formula & space group & functional & V/N [Å3/atom] & observed \\
\hline
Pd6Pt3Cu & P21/m & r²SCAN & 14.7 & - \\
CaFeTeO$_6$ & C2, #5 & r²SCAN+rVV10 & 12.4 & - \\
NdGaSb$_2$ & I$\bar{4}$2d, #122 & r²SCAN+rVV10 & 26.5 & - \\
CaCN$_2$ & R$\bar{3}$m, #166 & HSE06 & 14.6 & volume = 14.54 Å³/atom (diffraction) \\
Y7Al24WO48 & C2 & r²SCAN & 10.6 & - \\
MoP$_2$O$_7$ & Pa$\bar{3}$, #205 & r²SCAN+U & 14.2 & volume = 12.53 Å³/atom (diffraction) \\
calcium fluorosilicate & Fm$\bar{3}$m, no. 225 & r²SCAN & 15.2 & - \\
BaMg$_2$O$_3$ & Immm, #71 & HSE06 & 13.2 & - \\
Ba$_3$Sr$_4$O$_7$ & Immm, #71 & r²SCAN+rVV10 & 18.8 & - \\
BaGe(AsO$_4$)$_2$ & C2/m, #12 & HSE06 & 14.2 & - \\
SrLa2Cu6 & P6/mmm & LDA & 19.4 & - \\
ScVGe & I4/mmm, #139 & PBEsol & 16.5 & - \\